Computed values

formula  symmetry  system  method  remark  result  lab value
tetragonal PtCuW2  P4/mmm  -  r²SCAN  -  direction-averaged ωp 6.378 eV; intraband plasma frequency ωp (E ∥ ab) 6.597 eV; ωp ∥ c 5.915 eV; ρ0λ averaged over transport directions 7.285 10⁻¹⁶ Ω m²; ρλ figure of merit for basal-plane transport 6.692 10⁻¹⁶ Ω m²; c-axis resistivity scaling figure of merit (ρ0λ) 8.853 10⁻¹⁶ Ω m²  -
MgZnSe2  P3m1  -  LAK  -  volume per atom 25.2 Å3/atom  -
Cd2SnO4  Pbam  -  HSE06  -  volume per atom 12.7 Å3/atom  volume 12.51 Å³/atom (diffraction)
monoclinic Rb4HCl2Br  P2/m  -  vdW-DF3-opt1  -  volume per atom 34.2 Å3/atom  -
monoclinic SnMgSiO5  Cc  -  r²SCAN  doubtful  hole eff. mass (directional harmonic avg.) 3.350 m_0  -
Ti6CSb2  P-62m  -  GGA-PBEsol  -  bulk modulus B0 144 GPa  -
trigonal PtTiNbSe6  P3m1  -  optB88-vdW  -  near-Fermi-level density of states (DOS, window half-width ≈ 0.2 eV) 0.397 states/eV per atom  -
SrLaAgSeTe2  Cmcm  -  PET-OMat-S (machine-learned potential)  -  lowest optical phonon frequency at Γ (imaginary shown as negative) 38.43 cm⁻¹  -
orthorhombic Cd5MgSe6  C222  -  r²SCAN  -  ρ_calc 5.166 g/cm³; average nearest-neighbour interatomic distance 2.622 Å; lattice parameter along the a axis 6.103 Å; unit cell dimension b 18.30 Å; cell parameter along the c axis 6.102 Å; average nearest-neighbor distance at the 4-coordinate Se site 2.642 Å  -
cubic PdSi2  Fm-3m  -  GGA-PBEsol  -  lowest optical phonon frequency at Γ (imaginary shown as negative) 250.2 cm⁻¹  -
TiNbCu2  P4/mmm  on the lattice of TiNbZn2  LDA  -  near-Fermi-level density of states (DOS, window half-width ≈ 0.2 eV) 1.129 states/eV per atom; average Fermi velocity 3.634 10⁵ m/s  -
tetragonal InTa2  I4/mmm  -  HSE06  -  lowest optical phonon frequency at Γ (imaginary shown as negative) 145.4 cm⁻¹  -